- CsAgHfSe2S (P2_1/m): r2SCAN+rVV10 formation energy -1.30 eV per atom
- KSr2La2BiCu3O10 (P-1): DFT (r2SCAN) formation energy -2.17 eV per atom
- AuHf4Te8 (P3m1): DFT (r2SCAN) formation energy -0.82 eV per atom
- Sr2Ca5Zn2As2Se6 (P-3m1): r2SCAN+rVV10 formation energy -1.89 eV per atom
- Sr16AcBi8Sc7O48 (P-1): hybrid DFT (HSE06) formation energy -2.45 eV per atom
- Na6Li6MgO7 (R-3): r2SCAN+rVV10 formation energy -1.66 eV per atom
- Ni7MnO8 (Fm-3m): r2SCAN+U formation energy -1.32 eV per atom
- BiCu16Zn7AlSi7Te32 (Cm): HSEsol formation energy -0.28 eV per atom
- Sc6V24C25 (P1): DFT (r2SCAN) formation energy -0.65 eV per atom
- NaAu (sodium auride) (P2_13): DFT (r2SCAN) formation energy -0.24 eV per atom
- CdZnPBr (Pna21): r2SCAN+rVV10 formation energy -0.49 eV per atom
- Bi2VSbO6(SeO4)2 (P-31c): r2SCAN+rVV10 formation energy -1.29 eV per atom
- ScTc4Ge2 (P4_2/mnm): DFT-PBEsol formation energy -0.38 eV per atom
- TlCa2VRe2O12 (C2/c): DFT (r2SCAN) formation energy -2.31 eV per atom
- LaCu2Al10 (Fmmm): DFT (r2SCAN) formation energy -0.22 eV per atom
- Mg9ScZr8N18 (C2/m): DFT (r2SCAN) formation energy -1.56 eV per atom
- Ca2BeN2 (I4/mmm): DFT (r2SCAN) formation energy -1.15 eV per atom
- Na16Li4H2(CH3)(CN2)8(NH2) (P1): r2SCAN+rVV10 formation energy -0.53 eV per atom
- AgAl5Se5S3 (P-43m): hybrid DFT (HSE06) formation energy -0.98 eV per atom
- KNaBa7Al12O24Te (R3m): DFT (r2SCAN) formation energy -3.12 eV per atom
- ThAgSbO (P4/nmm): DFT (r2SCAN) formation energy -1.90 eV per atom
- Y2Zn16Al (R3m): DFT (r2SCAN) formation energy -0.28 eV per atom
- Hg2Zn2Ti9N8 (P-3m1): DFT (r2SCAN) formation energy -1.50 eV per atom
- SrCa2O3 (I4/mmm): DFT (r2SCAN) formation energy -3.10 eV per atom
- RbAuCl4 (rubidium tetrachloroaurate) (C2/c): r2SCAN+rVV10 formation energy -1.18 eV per atom; vs experiment: formation enthalpy -614 kJ/mol (isoperibol solution calorimetry)
- Ba3GeO (Im-3): r2SCAN+rVV10 formation energy -1.54 eV per atom
- Nb3MoBS4 (I4/mcm): DFT (r2SCAN) formation energy -0.97 eV per atom
- TaIr7 (P4/mmm), NM calculation: DFT (r2SCAN) formation energy -0.35 eV per atom
- Pb31Se32S (C2/m): HSEsol formation energy -0.55 eV per atom
- wolframite nickel(II) tungstate: r2SCAN+U+rVV10 formation energy -1.95 eV per atom; vs experiment: formation enthalpy -1.9499 eV/atom (monoclinic, 298 K)
- Sc2Nb2AlC2Cl (P6_3/mmc): DFT-PBEsol formation energy -0.92 eV per atom
- Ti3CuAu2 (P4/nmm): DFT (r2SCAN) formation energy -0.34 eV per atom